First-principles data

- Ni2Ru5Si2Ge2 [P3m1, trigonal], lattice fixed to that of Co5Ni2Si2Ge2: r2SCAN average DOS within approximately ±0.4 eV of the Fermi level 0.619 states/eV per atom
- Si8Ge3C3Sn2 [Pm, monoclinic], at 4.5 gigapascals: r2SCAN+rVV10 average DOS within approximately ±0.4 eV of the Fermi level 0.101 states/eV per atom
- Al3In3P5Sb [P3m1, trigonal]: r2SCAN average DOS within approximately ±0.4 eV of the Fermi level 0.067 states/eV per atom
- Hg3Cd4S2Se5 [R3m, rhombohedral]: BEEF-vdW average DOS within approximately ±0.4 eV of the Fermi level 0.382 states/eV per atom
- MnCdGe [P4/nmm, tetragonal], lattice fixed to that of CdMnSi: HSEsol average DOS within approximately ±0.4 eV of the Fermi level 0.259 states/eV per atom
- NiSe2 (nickel diselenide) [Pbca, orthorhombic]: LDA average DOS within approximately ±0.4 eV of the Fermi level 0.646 states/eV per atom
- PtCo2SiGe [Amm2, orthorhombic]: LDA average DOS within approximately ±0.4 eV of the Fermi level 0.969 states/eV per atom, largest atomic spin magnetic moment 0.379 Bohr magnetons
- Hf3SnSe7Te [P3m1]: HSE06 (remark: doubtful: the average over energy may be far from the value at the Fermi level itself, and can even change the other way) average DOS within approximately ±0.4 eV of the Fermi level 0.094 states/eV per atom
- ZrHf5Sc2N8 [I4/mmm, tetragonal], at 4 gigapascals: vdW-DF3-opt2 average DOS within approximately ±0.4 eV of the Fermi level 0.284 states/eV per atom
- Al7Ni2Nb2Ta [Cm, monoclinic], +2% (100) biaxial strain: optB88-vdW average DOS within approximately ±0.4 eV of the Fermi level 0.637 states/eV per atom
- NbP6O12 [R-3, rhombohedral]: rev-vdW-DF2 average DOS within approximately ±0.4 eV of the Fermi level 0.273 states/eV per atom
- Au4V [C2/m, monoclinic], -1.6% (001) biaxial strain: HSE06 average DOS within approximately ±0.4 eV of the Fermi level 0.227 states/eV per atom, largest atomic spin magnetic moment 2.554 Bohr magnetons, E_strained − E_unstrained 4.311 meV per atom, mean in-plane stress σ∥ (positive = tensile) -2.644 GPa [expt.: unstrained Au4V (I4/m): ordered moment 1 μB (for V, pulsed-field magnetization)]
- V2TiHfSe2Te6 [P1, triclinic]: r2SCAN+D3(BJ)-ATM average DOS within approximately ±0.4 eV of the Fermi level 0.484 states/eV per atom, degree of spin polarisation around EF 53.38 %, largest atomic spin magnetic moment 1.740 Bohr magnetons
- Pt2PdSe6 [P-31c]: LDA average DOS within approximately ±0.4 eV of the Fermi level 0.350 states/eV per atom
- NiCoFe2B4 [Cm, monoclinic]: PBEsol (remark: doubtful: it relaxed to a cell whose proportions differ from the given one's by over 8%) average DOS within approximately ±0.4 eV of the Fermi level 0.470 states/eV per atom, degree of spin polarisation around EF -14.23 %, largest atomic spin magnetic moment 0.757 Bohr magnetons, total energy with respect to the Amm2-ordered phase -4.489 meV per atom
- Pt3Fe8Pd [P2/m, monoclinic]: HISS (remark: doubtful: the cell isn't fully relaxed) average DOS within approximately ±0.4 eV of the Fermi level 0.275 states/eV per atom, degree of spin polarisation around EF -36.78 %, largest atomic spin magnetic moment 3.533 Bohr magnetons
- Nb2ScYSi2 [Ima2, orthorhombic]: PBEsol average DOS within approximately ±0.4 eV of the Fermi level 0.764 states/eV per atom
- PbGa5Sr5 [P-6m2, hexagonal]: r2SCAN+rVV10 average DOS within approximately ±0.4 eV of the Fermi level 0.340 states/eV per atom
- Sc8AsPBi6 [Immm, orthorhombic]: BEEF-vdW average DOS within approximately ±0.4 eV of the Fermi level 0.305 states/eV per atom
- Co5B2 [C2/c, monoclinic]: LDA average DOS within approximately ±0.4 eV of the Fermi level 1.145 states/eV per atom, degree of spin polarisation around EF -45.83 %, largest atomic spin magnetic moment 1.071 Bohr magnetons
- Ge5Si5C4 [R3m]: GFN1-xTB (tight binding) average DOS within approximately ±0.4 eV of the Fermi level 0.138 states/eV per atom
- CrNb3Ti2N6 [P3m1, trigonal]: r2SCAN average DOS within approximately ±0.4 eV of the Fermi level 0.398 states/eV per atom, degree of spin polarisation around EF 1.82 %, largest atomic spin magnetic moment 2.483 Bohr magnetons
- Ni4Mo3WS16 [C2]: vdW-DF-cx average DOS within approximately ±0.4 eV of the Fermi level 0.603 states/eV per atom
- AuMnZr6 [Pmmm, orthorhombic]: v2-sregTM average DOS within approximately ±0.4 eV of the Fermi level 1.020 states/eV per atom
- Ga2TlAg3Se6 [C2/m, monoclinic]: BEEF-vdW average DOS within approximately ±0.4 eV of the Fermi level 0.471 states/eV per atom
- VN (vanadium nitride) [I4/mmm, tetragonal]: r2SCAN average DOS within approximately ±0.4 eV of the Fermi level 0.842 states/eV per atom
- Fe4N3 [I4/mmm, tetragonal], FM state: r2SCAN average DOS within approximately ±0.4 eV of the Fermi level 0.699 states/eV per atom, degree of spin polarisation around EF -24.78 %, largest atomic spin magnetic moment 2.712 Bohr magnetons
- Cu4Ni5Ge2Sb [P3m1, trigonal]: HSE06 average DOS within approximately ±0.4 eV of the Fermi level 0.311 states/eV per atom
- Ta3NbFe4Co4Ga4 [P-43m], -1.5% biaxial strain in the (111) plane: r2SCAN average DOS within approximately ±0.4 eV of the Fermi level 0.470 states/eV per atom, degree of spin polarisation around EF 73.74 %, largest atomic spin magnetic moment 0.706 Bohr magnetons
- GaIn5Co8Ru2 [I4/mmm, tetragonal]: WC average DOS within approximately ±0.4 eV of the Fermi level 0.953 states/eV per atom, degree of spin polarisation around EF -24.06 %, largest atomic spin magnetic moment 1.489 Bohr magnetons
- Pb4PdCa [Cmcm, orthorhombic], lattice fixed to that of CaPdIn4: PBEsol average DOS within approximately ±0.4 eV of the Fermi level 0.412 states/eV per atom
- WSnPt2S8 [C2/m]: r2SCAN+SOC average DOS within approximately ±0.4 eV of the Fermi level 0.334 states/eV per atom